First-principles data

crystal  space group  system  method  remark  result  expt.
Ti$_8$Hf$_3$GdO$_{23}$F  P1  -  r2SCANh  -  volume per atom 11.7 Å³ per atom  -
V$_2$TiN$_3$ (131)  C2/m  -  r²SCAN  -  surface energy σ 1.42 J/m²  -
Al$_2$PbS$_3$  P$\bar{3}$m1  -  r²SCAN  -  volume per atom 22.7 Å³ per atom  -
Mo$_9$Hf$_3$N$_{16}$  P2/m  -  r²SCAN  -  crystal density 8.64 g/cm^3; energy relative to competing phases 24 meV/atom; atomization energy per atom 6.17 eV per atom; DOS at the Fermi level 0.04 per eV per atom  -
double perovskite SnMgLa$_2$O$_6$  -  -  DD-RSH-CAM with spin-orbit coupling  -  calculated DD-RSH-CAM E$_g$(min. direct) − E$_g$(fundamental) 0.21 eV  -
beta-BiCsS$_2$  -  -  r²SCAN  -  volume per atom 34.7 Å³ per atom  -
Bi$_4$TlS$_7$  P$\bar{3}$m1  -  r2SCAN+rVV10  -  crystal density 6.79 g/cm^3; energy relative to competing phases 72 meV/atom; atomization energy per atom 3.22 eV per atom; DOS at the Fermi level 0.51 per eV per atom  -
cubic yttrium hydride oxide  F$\bar{4}$3m  -  HSE  -  calculated min. direct gap 5.46 eV; calculated band gap with SOC 4.97 eV  YHO (fcc): optical gap = 3.6 eV (film, direct allowed transitions, approximate value)
HgRbI$_3$  P2$_1$/c  -  r2SCAN+rVV10  -  elongation of the equilibrium crystal shape 1.23; ECS flatness 1.03; surface area fraction of the dominant form on the equilibrium crystal shape 27 %; area-weighted mean surface energy from the Wulff construction 0.15 J/m²; formation energy of a 5-nanometer particle -0.848 eV per atom; sphericity Ψ of the equilibrium particle shape 0.92  -
InAgTeS  I2$_1$2$_1$2$_1$  -  r2SCAN+rVV10  -  crystal density 5.59 g/cm^3; energy relative to competing phases 44 meV/atom; atomization energy per atom 3.26 eV per atom  -
Al$_3$Hf$_3$C  Fd$\bar{3}$m  -  r²SCAN  -  compression modulus 144 GPa  -
Fe$_2$As (diiron arsenide)  P$\bar{6}$2m  (10$\bar{1}$1) face  r²SCAN  -  E$_{vac}$ − E$_F$ 4.45 eV  -
ScSbO3  R-3  scheme: MBD-FI, parts: layers  HSE06+TS (on r2SCAN+rVV10's structures)  -  interlayer binding energy at the HSE06+TS level 22.0 meV Å⁻²  -
Ga$_{32}$As$_7$P$_{24}$Cl  P$\bar{4}$3m  -  r²SCAN  -  net magnetization 0.00 μ_B/atom  -
CsV6Sb6  C2/m  -  r2SCAN+rVV10  -  largest atomic magnetic moment 1.14 μB; magnetisation μ$_{0M}$ 0.00 T; absolute spin polarisation at the Fermi level 0.00 %; FM stabilisation energy against the most favourable competing order -7 meV per magnetic atom  -
Hg2Mo3I8  P-1  -  r2SCAN+rVV10  -  net magnetization 0.00 μ_B/atom  -
Zn$_3$CdO$_4$  R3m  -  r2SCAN+rVV10  -  calculated electronic band gap 0.71 eV  Zn3CdO4 (alloy, P63mc): band gap = 2.46 eV (film, near-band-edge luminescence)
Al$_3$GaO$_6$  Pna2$_1$  -  HSE  -  calculated electronic band gap 5.93 eV  Al3GaO6 (alloy, R-3c): band gap = 7.88 eV (film, XPS energy-loss onset)
HfCa$_4$O$_6$ (10$\bar{1}$1)  R$\bar{3}$c  -  r²SCAN  -  surface energy σ 1.00 J/m²  -
Ac4C9  I-43d  -  HSE  -  calculated min. direct gap 1.01 eV  -
LuCsSi$_4$Te$_{10}$  I$\bar{4}$  -  r²SCAN  -  volume per atom 48.4 Å³ per atom  -
Zr19TiSnSb12N3  P1  -  r²SCAN  -  volume per atom 20.6 Å³ per atom  -
FeAlO3  R-3  -  HSE  -  net magnetization 0.00 μ_B/atom  FeAlO3 (orthorhombic, Pna21): saturation moment per atom = 0.08 μB (powder, approximate, spontaneous magnetization per Fe)
RbKAl2Ta2O6F6  Cm  interstitial He  r²SCAN  in a cell of 18 atoms  binding energy (BE) of one additional He atom -0.19 eV; volume occupied by a single inserted He atom 2.6 Å^3  -